[HSE06] BeLiP in P4/nmm, No. 129: computed E_gap = 1.88 eV
[HSE06@PBE] SbF3 in Fm-3m, No. 225: computed E_gap = 5.26 eV [observed: SbF3 (Ama2): optical gap = 4.3 eV (UV-vis-NIR absorption edge)]
[PBEsol] Ni2Ti2GeSi in P21/m, No. 11, biaxially strained by +1% in the (010) plane: computed E_gap = 0.00 eV
[HSE06@PBE] InBPSb in R3m: computed E_gap = 1.01 eV
[rev-vdW-DF2] Ru3CoNb2Ti2 in Fmmm, No. 69 (remark: doubtful): computed E_gap = 0.00 eV
[r²SCAN] PbGeP2 in P3m1, No. 156: computed E_gap = 0.26 eV
[HSE06@PBE] Mg5CdO6 in C2/m, +1.5% biaxial strain in the (001) plane, other dimensions held: computed E_gap = 4.33 eV
[HSE06] BiSi2NbO8 in I-4m2, No. 119, +2.25% [001] uniaxial strain, lateral dimensions fixed: computed E_gap = 1.99 eV
[PBE] Al2YN3 in Immm, No. 71: computed E_gap = 1.38 eV
[GW (G0W0 from PBE)] löllingite-type RuAs2, +1.5% [010] uniaxial strain, lateral dimensions fixed: computed E_gap = 0.79 eV [observed: unstrained RuAs2 (Pnnm): optical gap = 0.8 eV (300 K, direct, approximate)]
[HSE06] TiZrO4 in P-4m2, No. 115: computed E_gap = 3.84 eV [observed: TiZrO4 (alloy, Pbcn): band gap = 3.65 eV (diffuse reflectance at room temperature)]
[HSE06] Sr3AsSb in Pm-3m, at 2 GPa: computed E_gap = 0.94 eV
[PBE0@PBE] Na2ClBr in R-3m, No. 166: computed E_gap = 6.09 eV
[HSE06@PBE] ZrPbO3 in Amm2, No. 38: computed E_gap = 3.66 eV
[r²SCANh] Cd2SeTe in P3m1, No. 156: computed E_gap = 1.13 eV
[rev-vdW-DF2] PtSnVSe6 in P3m1, No. 156, (0001) in-plane biaxial strain of +2%, no out-of-plane cell relaxation: computed E_gap = 0.00 eV
[PBE] CdHgZnS3 in P3m1: computed E_gap = 0.48 eV
[PBE] GaScGe in P63/mmc, No. 194: computed E_gap = 0.00 eV
[PBEsol] ScGaN2 in P4/mmm, +1% biaxial strain in the (100) plane: computed E_gap = 0.00 eV
[PBEsol] Zn8S7Se in P3m1, No. 156, at p = 5 GPa: computed E_gap = 1.77 eV
[r²SCAN+rVV10] Mo3WS4Se4 in P3m1, No. 156, biaxially strained by +2.4% in the (0001) plane: computed E_gap = 0.35 eV
[SCAN] rutile TiO2 in P42/mnm, No. 136, at p = 10 GPa: computed E_gap = 2.20 eV [observed: TiO2 (rutile, P42/mnm) at ambient pressure: band gap = 3.05 eV (298 K)]
[HSE06@PBE] HfGeSi2O8 in I-4m2, No. 119, biaxially strained by -1% in the (110) plane: computed E_gap = 3.40 eV
[PBEsol] CoCu in Pmm2, +1.5% biaxial strain in the (001) plane, other dimensions held: computed E_gap = 0.00 eV